Formula & Space group & Case & experiment & Functional & Remark & Result \\
\hline
Zr2TaTiSi4 & Pm & 2 + 2 superlattice & - & PBEsol & - & average volume per atom 16.0 Å³ per atom \\
Pt3PdSi2Ge2 & Pm & 1 + 1 superlattice & - & PBEsol & - & average volume per atom 15.5 Å³ per atom \\
2H-copper scandium oxide & - & - & - & r2SCAN & - & electron band mass 0.97 m_0 \\
monoclinic Sn$_{2}$Ge$_{2}$Se$_{2}$TeS & Pm, No. 6 & 1 + 1 superlattice & - & HSE06@PBE & - & computed band gap 1.16 eV \\
orthorhombic ZrTiSi$_{2}$ & Pmn2$_{1}$, No. 31 & - & - & PET-MAD-S 1.6 (machine-learned potential) & - & average volume per atom 16.3 Å³ per atom \\
orthorhombic AgCuPdSn & Pmn2$_{1}$, No. 31 & - & - & PBE & doubtful: it includes the strain energy of another functional's geometry & formation energy -0.14 eV atom⁻¹ \\
monoclinic BaPd$_{2}$As$_{2}$ & C2/m, No. 12 & - & - & PBE & - & average volume per atom 22.1 Å³ per atom \\
orthorhombic silicon(IV) sulfide & Ibam, No. 72 & - & volume 24.96 Å³/atom (diffraction) & PBE+D3(BJ) & - & average volume per atom 23.6 Å³ per atom \\
orthorhombic AgCu$_{3}$Ni$_{2}$AlSn & Pmm2, No. 25 & 1 + 1 superlattice & - & LDA & doubtful: it includes the strain energy of another functional's geometry & formation energy -0.10 eV atom⁻¹ \\
orthorhombic LaNiC$_{2}$ (lanthanum nickel dicarbide) & Amm2, No. 38 & - & - & r2SCAN+rVV10 & - & formation energy -0.39 eV atom⁻¹ \\
monoclinic TaSnSe$_{2}$S$_{2}$ & P2/m, No. 10 & 2 + 2 superlattice & - & LDA & - & density of states within about 0.4 eV of the Fermi energy 0.334 states/eV per atom \\
Ga2Al2AsP2Sb & Pm & - & - & PBEsol & doubtful: the gap is so narrow that the bands may be inverted & electron band mass 0.15 m_0 \\
tetragonal Mn$_{6}$ZnHgCN & P4mm, No. 99 & 1 + 1 superlattice & - & SCAN & - & density of states within about 0.4 eV of the Fermi energy 0.443 states/eV per atom; near-E$_{F}$ spin polarization -27.93 %; maximum spin magnetic moment on a single atom 3.490 Bohr magnetons \\
NiPdSi2 & P21/m & - & - & MACE-MPA-0 (machine-learned potential) & - & K$_{0}$ 159 GPa \\
HCaOCl & P63mc & - & - & r2SCAN & - & electron band mass 0.42 m_0 \\
TiFeSn & F-43m & - & - & r2SCAN & doubtful & density of states within about 0.4 eV of the Fermi energy 0.599 states/eV per atom; near-E$_{F}$ spin polarization -17.38 %; maximum spin magnetic moment on a single atom 2.350 Bohr magnetons \\